DFT results

When SnPbO2 in Cm is calculated with rev-vdW-DF2, the atomic volume is 19 A^3/atom.
We ran r²SCAN on hexagonal Ta2Al3C4 in P6_3/mmc, hexagonal (under an applied pressure of 10 GPa) and found that its atomic volume is 11 A^3/atom.
When hcp Al in P63/mmc is calculated with PBE, the atomic volume is 17 A^3/atom. In experiments on Al (Fm-3m), the volume is 16.60 Å³/atom (diffraction).
We ran PBEsol on AgBiO2 in P4mm (at 3 GPa) and found that its atomic volume is 14 A^3/atom.
When TiWN2 in R-3m is calculated with r²SCAN, the atomic volume is 10 A^3/atom.
We ran PET-OMAD-S (machine-learned potential) on cubic Sc3GaN4 in Pm-3m, cubic and found that its atomic volume is 11 A^3/atom.
We ran PBEsol on tetragonal CuO in P4_2/mmc, tetragonal and found that its atomic volume is 11 A^3/atom. In the lab, CuO (C2/c) shows a volume of 9.85 Å³/atom (diffraction).
When cubic MgAg2Cd in Fm-3m, cubic is calculated with r²SCAN, the atomic volume is 18 A^3/atom. Measurements on it find a volume of 18.29 Å³/atom (diffraction).
When TaMo3 in Cmmm is calculated with LDA, the atomic volume is 15 A^3/atom.
When trigonal CdZn2Se3 in P3m1, trigonal is calculated with PBEsol, the atomic volume is 25 A^3/atom.
We ran PBE on cubic perovskite RbZnF3 in Pm-3m, cubic (+0.5% (111) biaxial strain) and found that its atomic volume is 15 A^3/atom. When unstrained RbZnF3 (P63/mmc) is measured, the volume is 14.50 Å³/atom (diffraction).
When cubic NiCo2Se4 in Fd-3m, cubic (-1% (001) biaxial strain) is calculated with PET-OMat-S (machine-learned potential), the atomic volume is 17 A^3/atom.
When rhombohedral BiFeO3 (+3% (0001) biaxial strain) is calculated with CHGNet 0.3.0 (machine-learned potential), the atomic volume is 13 A^3/atom. Experimentally, unstrained BiFeO3 (R3c) has a volume of 12.46 Å³/atom (298 K, diffraction).
When monoclinic SrTaNb2C6 in Cm, monoclinic (-3.6% (010) biaxial strain) is calculated with PBE, the atomic volume is 12 A^3/atom.
We ran PBEsol on monoclinic MgHgO10 in C2/m, monoclinic and found that its atomic volume is 11 A^3/atom.
We ran PBE+D4 on trigonal Zn5HgSe2Te4 in P3m1, trigonal and found that its atomic volume is 28 A^3/atom.
When C54 TiSi2 (under an applied pressure of 4 GPa) is calculated with SevenNet-l3i5 (machine-learned potential), the atomic volume is 14 A^3/atom. Experimentally, TiSi2 (Fddd) at ambient pressure has a volume of 14.14 Å³/atom (diffraction).
We ran PBE on ζ-Nb2O5 and found that its atomic volume is 12 A^3/atom. Experimentally, it has a volume of 11.91 Å³/atom (diffraction).
We ran PBE on rhombohedral Zn2SnGeO6 in R3, rhombohedral (+2% (0001) biaxial strain) and found that its atomic volume is 11 A^3/atom.
When hexagonal Cd4Ca4As3PCl4 in P-6m2, hexagonal is calculated with PBE, the atomic volume is 29 A^3/atom.
When B1 PbSe (+2% (111) biaxial strain) is calculated with PET-OMAD-S (machine-learned potential), the atomic volume is 29 A^3/atom. As measured, unstrained PbSe (Fm-3m) has a volume of 28.67 Å³/atom (298 K, diffraction).
We ran MACE-MPA-0 (machine-learned potential) on InB5N2Sb4 in P3m1 and found that its atomic volume is 17 A^3/atom.
We ran PET-MAD-S 1.6 (machine-learned potential) on cubic KCd4La in F-43m, cubic and found that its atomic volume is 27 A^3/atom.
We ran AM05 on Cu2OS in P-6m2 (at 10 GPa) and found that its atomic volume is 11 A^3/atom.